[HISS] epsilon-FeSi: theoretical direct band gap = 2.004 eV; vs expt.: smallest direct gap = 0.08 eV (single crystal, 4.2 K, infrared reflectivity and THz spectroscopy)
[r²SCAN] MgNb2Pt4Zn (space group R-3m, #166): mass per unit volume = 13.62 g/cm3, avg. NN distance rNN = 2.651 Å, lattice parameter a = 4.518 Å, lattice parameter c = 21.85 Å, avg. NN distance at the Nb site (8 neighbors) = 2.759 Å
[HSE] Ba2Sr2Se3Te (space group I4/mmm, #139), P = 6 GPa: volumetric change = -11.48 %
[HSE] CsNaMgCdBi2 (space group Pmm2, #25): theoretical energy gap = 0.21 eV
[HSE] Pd6NiBi (space group P4/mmm, #123) (remark: doubtful: the run may have ended in a false, metastable or unconverged electronic or spin state): magnetization M = 0.27 μB/atom
[WC] Pb4MnSe2Te3 (space group I4mm, #107) (remark: not the ground state): largest local magnetic moment (spin contribution) = 4.599 μB
[r²SCAN] Sr2Cu2ZrSe5 (space group C2/m, #12), -1.5% strain applied along the [010] axis (remark: doubtful: the gap is so narrow that the bands may be crossed or inverted): theoretical direct band gap = 0.226 eV
[r²SCAN] Ag4SnSiS6 (space group Cm, #8), shear strain of +4.5% between the [100] and [010] directions: E_strain = 2.023 meV atom⁻¹, shear stress component = 0.638 GPa
[GGA-PBEsol] LiPd2In (space group Fm-3m, #225), in the unit cell of ZrPd2In: theoretical energy gap = 0.00 eV
[rev-vdW-DF2] V2ClI5 (space group Amm2): magnetization M = 0.50 μB/atom
[GGA-PBEsol] Mn5Fe (space group Amm2, #38) (remark: doubtful: the reference from which the result counts may be unsound): E_f = -0.05 eV/atom
[MACE-MPA-0 (machine-learned potential)] Fe3Tl2B2 (space group Cmmm, #65): average volume per atom = 13.2 Å3/atom
[HSE] SrCaPb2S4 (space group Imma, #74): theoretical direct band gap = 2.841 eV
[mTASK] CSe2 (space group P4_2/mnm, #136) (remark: doubtful): electron effective mass m* = 1.78 m_0
[r2SCAN+SOC] Ti2WAl2 (space group C2/m, #12), P = 10 GPa: density of electronic states g(E) within roughly 0.2 eV on either side of the Fermi level = 0.630 states/eV per atom
[mBEEF] Au3Li7 (space group C2/m, #12): density of electronic states g(E) within roughly 0.2 eV on either side of the Fermi level = 0.312 states/eV per atom
[GGA-PBEsol] ThCr2Si2-type NpCo2Si2 (remark: not the ground state): density of electronic states g(E) within roughly 0.2 eV on either side of the Fermi level = 1.717 states/eV per atom, spin polarization ratio near the Fermi energy = 68.06 %, largest local magnetic moment (spin contribution) = 3.140 μB
[GGA-PBEsol] Cd2Zn3S2Se3 (space group Imm2): average volume per atom = 23.2 Å3/atom
[r²SCAN] Zr3S4Se2, 2D slab: ionization potential (IP) = 6.18 eV
[HSE06+D3(BJ)] Zr4N4AtI3 (space group P-1, #2) (remark: doubtful: it includes the strain energy of another functional's geometry): energy difference ΔE with respect to the Fmm2 ordered configuration = 0.259 meV atom⁻¹
[GGA-PBEsol] ZnCu3S4 (space group P-43m, #215): density of electronic states g(E) within roughly 0.2 eV on either side of the Fermi level = 0.651 states/eV per atom
[HSE06+D3] CH4N2Se (space group Pmc21), on the lattice of CH4N2S (remark: doubtful: a control may not isolate what it is meant to, or may not be quite as described): electron effective mass m* = 1.32 m_0
[vdW-DF2] AgInS2 (space group R-3m, #166), P = 4 GPa: average volume per atom = 21.2 Å3/atom; vs expt.: AgInS2 (R-3m) at ambient pressure: volume = 19.76 Å³/atom (diffraction)
[r2SCAN+D3(BJ)] C3H9ClSi (space group P21/m), at 1 GPa: average volume per atom = 9.8 Å3/atom; vs expt.: C3H9ClSi (P21/m) at ambient pressure: volume = 11.72 Å³/atom (157 K, diffraction)